{"compound": "ordered Cd0.25Hg0.75S0.25Te0.75", "space_group": "R3m, rhombohedral", "system": "Cd-site Cu (Cu_Cd), 1 of 4 replaced", "method": "PET-OMat-S (machine-learned potential)", "ΔE_sub [eV]": 0.85}
{"compound": "LiBa3Ru2O9", "space_group": "P-3m1, trigonal", "system": "neutral vacant Ba site (Va_Ba) (site 2 of 2), vs. pure elements, 30 atoms/cell", "method": "r²SCAN", "formation enthalpy [eV]": 7.88}
{"compound": "Cu4Sn3Bi", "space_group": "Pmm2, orthorhombic", "system": "Bi-site Cd (Cd_Bi), 1 of 4 replaced", "method": "r²SCAN", "DOS within ~0.4 eV of EF [states/eV per atom]": 0.322}
{"compound": "Fr2Pd3Te4", "space_group": "Fmmm, orthorhombic", "method": "PBEsol", "mh* (harmonic average over directions) [mₑ]": 0.696, "G_Hill [GPa]": 7.61, "E_VRH [GPa]": 19.90, "Hill-averaged Poisson ratio": 0.307, "polycrystalline longitudinal elastic wave velocity vl [km s⁻¹]": 1.967}
{"compound": "WVS4", "space_group": "Cm", "system": "sheet, 2 layers", "method": "LDA", "work function [eV]": 6.17}
{"compound": "HfTa4Sb4", "space_group": "I4/m, tetragonal", "method": "PET-MAD-S 1.6 (machine-learned potential)", "formation energy from the elements [eV/atom]": -0.21}
{"compound": "Y3RhIn2Al3(10-10)", "space_group": "P-62m, hexagonal", "system": "thickness t = 6.2 Å", "method": "PBEsol", "work function [eV]": 3.43}
{"compound": "In3Ga4P5As2", "space_group": "Cm, monoclinic", "system": "neutral P-on-In antisite (P_In) (site 3 of 3), vs. pure elements, 42 atoms/cell", "method": "r2SCAN+D3(BJ)-ATM", "formation enthalpy [eV]": 2.03}
{"compound": "ZrIBr", "space_group": "Cm", "method": "rVV10", "G_Hill [GPa]": 15.54, "E_VRH [GPa]": 39.15, "Hill-averaged Poisson ratio": 0.259}
{"compound": "rutile NiF2", "space_group": "P42/mnm", "system": "O substituting for F, 1 in 16", "method": "PBEsol", "calculated largest eigenvalue gap in the neighborhood of the Fermi level [eV]": 0.373, "experimental value": "undoped NiF2 (P42/mnm): band gap = 9.0 eV"}
{"compound": "CaTaNO2", "space_group": "Pmc21", "method": "r²SCAN", "calculated energy gap [eV]": 1.92, "experimental value": "CaTaNO2 (orthorhombic perovskite, Pnma): band gap = 2.47 eV (powder, UV-vis diffuse reflectance)"}
{"compound": "Hf4CuGa(101)", "space_group": "P4/mcc, tetragonal", "system": "thickness t = 6.1 Å", "method": "PBEsol", "DOS within ~0.2 eV of EF [states/eV per atom]": 1.137}
{"compound": "pyrite-type palladium pernitride", "system": "Pd-site Rh (Rh_Pd), 1 of 8 replaced", "method": "SG4", "remark": "doubtful", "ΔE_sub [eV]": -0.71}
{"compound": "NbAu2(10-10)", "space_group": "P6/mmm, hexagonal", "system": "thickness t = 4.0 Å", "method": "r²SCAN", "work function [eV]": 5.33}
{"compound": "KN2O2SF5", "space_group": "P21/m, monoclinic", "system": "N-site P (P_N) (2-fold site), 1 of 8 replaced", "method": "HSE06+D3", "unit-cell parameter a [Å]": 5.204, "b [Å]": 5.557, "c lattice constant [Å]": 10.88, "d_avg (doped site to nearest atom) [Å]": 1.702, "relative variation of the volume per atom [%]": 5.032}
{"compound": "Zr6AlTe2", "space_group": "P31m, trigonal", "method": "r2SCAN+SOC", "DOS within ~0.4 eV of EF [states/eV per atom]": 0.721}
{"compound": "BiInTe3", "space_group": "P21/m, monoclinic", "system": "2D sheet, 2-layer stack", "method": "HSE06+D3", "calculated energy gap [eV]": 0.95}
{"compound": "Ti2Mn3Te4", "space_group": "Cm", "method": "HSE06", "remark": "doubtful", "magnetization M [μB per atom]": 1.00}
{"compound": "TbIr2Ge2", "space_group": "P4/nmm, tetragonal", "method": "mBEEF", "DOS within ~0.2 eV of EF [states/eV per atom]": 0.753, "spin polarisation near the Fermi level [%]": -38.28, "highest spin magnetic moment among all atomic sites [Bohr magnetons]": 5.767}
{"compound": "MgTi2Nb(110)", "space_group": "P4/mmm, tetragonal", "system": "thickness t = 9.3 Å", "method": "HSE06", "work function [eV]": 4.25}
{"compound": "NbRu3(0001)", "space_group": "P63/mmc, hexagonal", "system": "thickness t = 4.3 Å", "method": "PBEsol", "DOS within ~0.2 eV of EF [states/eV per atom]": 1.274}
{"compound": "In2Ga2N3As(11-20)", "space_group": "R3m, rhombohedral", "system": "thickness t = 5.3 Å", "method": "r²SCAN", "surface energy per unit area [J m⁻²]": 1.00}
{"compound": "Ta4MoSSe9", "space_group": "Cm, monoclinic", "method": "r2SCAN+D3(BJ)", "unit-cell parameter a [Å]": 5.899, "b [Å]": 3.406, "c lattice constant [Å]": 32.04}
{"compound": "CaSi3", "space_group": "I4/mmm, tetragonal", "system": "Ca-site Ti (Ti_Ca) (17-fold site), 1 of 16 replaced", "method": "r2SCAN+rVV10", "ΔE_sub [eV]": 1.61}